Calculations on half-Heusler YNiBi (biaxially strained by +2% in the (001) plane, cell otherwise fixed) with optB88-vdW yield a lowest zone-center optical phonon frequency (negative if imaginary) of 135.1 cm^-1.

Calculations on 2H-ZnS ((112̄0) plane strained biaxially by -3%) with GGA-PBEsol yield a cell volume per atom of 18.6 Å3/atom. When unstrained ZnS (P63mc) is measured, the volume is 19.81 Å³/atom (diffraction).

With r²SCAN, we obtain for HfCrAu₆ (No. 123) (remark: not the ground state) a net magnetization of 0.60 μB/atom.

With GGA-PBEsol, we obtain for CoRu₈ (No. 139) a lowest zone-center optical phonon frequency (negative if imaginary) of 144.6 cm^-1.

Calculations on Au₈Zn₂Ga (No. 12) with LDA (remark: doubtful: it includes the strain energy of another functional's geometry) yield a formation energy per atom of -0.13 eV per atom.

With r²SCAN, we obtain for Ni₅Mn₃ (No. 139) a net magnetization of 1.86 μB/atom.

With HSE, we obtain for La2MnZnAs2O2 (P-4m2) (remark: doubtful: it includes the strain energy of another functional's geometry) a formation energy per atom of -2.10 eV per atom.

With r²SCAN, we obtain for RhFeBi₂O₈ (No. 65) a cell volume per atom of 12.2 Å3/atom.